Computed values

Calculations on rhombohedral Nb4TaP5 (R-3m, no. 166) with DFT (PBE) yield an atomic volume of 16.4 Å³/atom.
Calculations on Heusler YAu2In (Fm-3m) with DFT (r2SCAN) yield an atomic volume of 21.0 Å³/atom. Experimentally, it has a volume of 20.58 Å³/atom (diffraction).
Calculations on Ga4As3Sb (Amm2) with DFT (PBEsol) yield an atomic volume of 24.2 Å³/atom.
With DFT (PBE), we obtain for ScAlSi2O7 (C2) an atomic volume of 10.7 Å³/atom.
With DFT (PBE), we obtain for tetragonal VTiO4 (I-4m2, no. 119) (starting from the F222 structure) an atomic volume of 11.3 Å³/atom.
With PBE+D3(BJ), we obtain for beta-InSe (P63/mmc, no. 194) (2 GPa) an atomic volume of 27.8 Å³/atom.
With DFT (PBEsol), we obtain for orthorhombic K2SbNbO6 (Pmm2, no. 25) an atomic volume of 12.6 Å³/atom.
With DFT (PBEsol), we obtain for orthorhombic SnVS4 (Cmmm, no. 65) (3 GPa) an atomic volume of 19.5 Å³/atom.
Calculations on trigonal WNbS3Se (P3m1, no. 156) with PBE+D3(BJ) yield an atomic volume of 18.5 Å³/atom.
Calculations on RuPdZn2 (Pmm2) with DFT (LDA) yield an atomic volume of 13.4 Å³/atom.
Calculations on tetragonal Si2CGe (I-42d, no. 122) with DFT (LDA) yield an atomic volume of 14.4 Å³/atom.
Calculations on orthorhombic Sn2SSe (Pmn21, no. 31) with DFT (LDA) yield an atomic volume of 24.5 Å³/atom.
Calculations on hexagonal MoW3Se8 (P-6m2, no. 187) with PBE+D3(BJ) yield an atomic volume of 19.8 Å³/atom.
Calculations on PbGe4 (I-4m2) with optB88-vdW yield an atomic volume of 28.2 Å³/atom.
With DFT (PBEsol), we obtain for rhombohedral Ge3Si11 (R3m, no. 160) (ε_[0001] = -1%, uniaxial) an atomic volume of 20.4 Å³/atom.
With DFT (PBE), we obtain for monoclinic H2PbCr2As2O10 (C2/m, no. 12) an atomic volume of 11.8 Å³/atom.
With DFT (r2SCAN), we obtain for tetragonal AlZr2 (I4/mcm, no. 140) (under biaxial strain of +0.5% in the (001) plane) an atomic volume of 21.1 Å³/atom.
Calculations on monoclinic ZnCu7 (P2/m, no. 10) (ε_[100] = -3%, uniaxial) with MACE-MPA-0 (machine-learned potential) yield an atomic volume of 12.2 Å³/atom.
With PET-OMat-S (machine-learned potential), we obtain for GeSiO4 (C2221) (+2% uniaxial strain along [001]) an atomic volume of 15.6 Å³/atom.
With WC, we obtain for cubic ZrO2 (Fm-3m, no. 225) an atomic volume of 10.9 Å³/atom. As measured, ZrO2 (Fm-3m) has a volume of 11.34 Å³/atom (diffraction).
Calculations on orthorhombic GaAlAsP (Pmm2, no. 25) (under biaxial strain of -1.2% in the (010) plane) with DFT (PBE) yield an atomic volume of 21.8 Å³/atom.
With RPBE+D3, we obtain for tetragonal SnGeC14 (P-4m2, no. 115) (under biaxial strain of -1% in the (001) plane) an atomic volume of 7.6 Å³/atom.
With DFT (PBE), we obtain for cubic NaI (Fm-3m, no. 225) an atomic volume of 34.7 Å³/atom. When NaI (Fm-3m) is measured, the volume is 33.90 Å³/atom (diffraction).
With DFT (PBE), we obtain for TmYFe4Ge4 (P4/mmm) an atomic volume of 16.0 Å³/atom.
Calculations on Cr2SbTe (P-6m2) (+1.2% biaxial strain in the (0001) plane) with r²SCAN+rVV10 yield an atomic volume of 22.4 Å³/atom.
With DFT (PBE), we obtain for Zr2CrB2 (P4/mbm) (spins ferromagnetic) an atomic volume of 13.1 Å³/atom.
Calculations on monoclinic Ti5ZrN6 (C2/m, no. 12) (ε_[100] = +1%, uniaxial) with PET-OMAD-S (machine-learned potential) yield an atomic volume of 9.8 Å³/atom.
With PET-OMAD-S (machine-learned potential), we obtain for Al4PSbAs2 (I-4) (+0.8% biaxial strain in the (001) plane) an atomic volume of 23.8 Å³/atom.
With DFT (PBEsol), we obtain for rhombohedral Li2HCl (R-3m, no. 166) (ε_[1-100] = +2%, uniaxial) an atomic volume of 12.9 Å³/atom.
With LAK, we obtain for monoclinic Nb2TiHfN4 (P2/m, no. 10) (ε_[001] = +0.5%, uniaxial) an atomic volume of 11.0 Å³/atom.
With DFT (LDA), we obtain for trigonal ZnMg2PAs (P3m1, no. 156) an atomic volume of 18.6 Å³/atom.
With DFT (PBEsol), we obtain for orthorhombic WTa (Cmmm, no. 65) an atomic volume of 16.5 Å³/atom.